| Crystal | Space group | Case | lab value | Functional | Remark | Result |
|---|---|---|---|---|---|---|
| ordered Al0.5Ga0.5CuO2 | P-3m1, No. 164 | - | - | DFT (PBEsol) | - | mass density 5.726 g cm⁻³; ⟨dNN⟩ 1.875 Å; cell parameter a 2.912 Å; unit-cell parameter c 11.37 Å; ⟨dNN⟩ (Al site, 6-fold coordination) 1.930 Å |
| ordered Cd0.25Zn0.75S0.5Te0.5 | Cmm2, No. 35 | (010) in-plane biaxial strain of +1% | - | DFT (r2SCAN) | - | calculated energy gap 1.19 eV |
| cubic perovskite BaZrO3 | - | under 9 GPa | BaZrO3 (cubic perovskite, Pm-3m) at ambient pressure: band gap 4.8 eV (powder, UV-visible spectroscopy) | hybrid DFT (HSE06) | - | calculated energy gap 4.76 eV |
| ordered Si0.5Ge0.5 | Pmm2, No. 25 | - | - | DFT (r2SCAN) | - | calculated min. direct gap 0.871 eV |
| ordered InTe0.6S0.4 | I4/mmm, No. 139 | uniaxial [100] strain of -4.5%, laterally clamped | - | PBE+D4 | - | density of electronic states g(E) within roughly 0.2 eV on either side of the Fermi level 0.385 states/eV per atom |
| La2Sb | I4/mmm, No. 139 | +1.6% biaxial (001) strain at constant perpendicular cell length | - | DFT (PBE) | - | density of electronic states g(E) within roughly 0.2 eV on either side of the Fermi level 1.341 states/eV per atom; E_strained − E_unstrained 5.935 meV atom⁻¹; average in-plane stress (tensile positive) 1.696 GPa |
| ordered AlP0.5Sb0.5 | R3m, No. 160 | - | - | SevenNet-l3i5+D3(BJ) (machine-learned potential) | - | V/N 24.3 Å³/atom |
| Sn4C3Ge | P3m1 | - | - | rev-vdW-DF2 | - | density of electronic states g(E) within roughly 0.2 eV on either side of the Fermi level 0.237 states/eV per atom |
| Al3GaSb2As2 | Fmm2 | +0.8% biaxial strain in the (001) plane | - | LAK | - | electron effective mass 0.17 m0 |
| ordered Al0.5In0.5BSb2 | P222, No. 16 | - | - | DFT (PBEsol) | - | density of electronic states g(E) within roughly 0.2 eV on either side of the Fermi level 0.382 states/eV per atom |
| Hf2ZrSiO8 | Cm | at 10 GPa | - | GLLB-SC | - | hole effective mass (harmonic mean over directions) 2.829 m0 |
| In3SbP2 | I-4m2, No. 119 | (110) in-plane biaxial strain of -1.5% | In3SbP2 (alloy, F-43m): highest zone-centre phonon 295 cm⁻¹ (film, room-temperature Raman scattering) | DFT (r2SCAN) | without LO-TO splitting | highest-frequency Γ mode without LO–TO splitting 306 cm^-1 |
| GaAlO3 | R3c, No. 161 | (0001) in-plane biaxial strain of +0.5% | GaAlO3 (alloy, R-3c): band gap 6.45 eV (film, XPS energy-loss onset) | DFT (PBEsol) | - | calculated energy gap 4.07 eV |
| hexagonal close-packed Ru | - | (0001) in-plane biaxial strain of +2% | - | GFN1-xTB (tight binding) | - | lowest ω_opt(Γ) (< 0 if imaginary) 153.6 cm^-1 |
| ordered PbS0.5Se0.5 | P2/m, No. 10 | +2% biaxial (010) strain at constant perpendicular cell length | - | PET-MAD-S 1.6 (machine-learned potential) | - | E_strained − E_unstrained 7.947 meV atom⁻¹; average in-plane stress (tensile positive) 2.162 GPa |
| orthorhombic RuB2 | - | - | - | AM05 | - | density of electronic states g(E) within roughly 0.2 eV on either side of the Fermi level 0.216 states/eV per atom |
| BaPd2PAs | P4mm, No. 99 | - | - | SevenNet-l3i5 (machine-learned potential) | without LO-TO splitting | highest-frequency Γ mode without LO–TO splitting 244 cm^-1 |
| Ge6SSe3Te2 | Pm, No. 6 | - | - | DFT (PBEsol) | - | ⟨dNN⟩ (Ge site, 6-fold coordination) 2.846 Å |
| Cr4AlSnC2 | P-6m2, No. 187 | (0001) in-plane biaxial strain of +1.2% | - | PBE+D2 | - | net magnetic moment μ 0.32 μB per atom |
| Na3BrI2 | P-3m1, No. 164 | (0001) in-plane biaxial strain of +1% | - | PBE0@PBE | - | calculated min. direct gap 5.058 eV |
| Ta3Mo3C4 | P3m1, No. 156 | - | - | RPBE | doubtful: it includes the strain energy of another functional's geometry | E_form -0.31 eV atom⁻¹ |
| MnCoNi2 | Pmmm, No. 47 | - | - | revPBE | doubtful: it includes the strain energy of another functional's geometry | E_form 0.02 eV atom⁻¹ |
| Gd2CuO4 | I4/mmm, No. 139 | (001) in-plane biaxial strain of -3% | - | DFT (PBE) | - | net magnetic moment μ 1.99 μB per atom |
| ordered Ge0.1Si0.9 | I-4m2, No. 119 | in the SnSi9 lattice | - | GFN1-xTB (tight binding) | - | calculated energy gap 0.52 eV |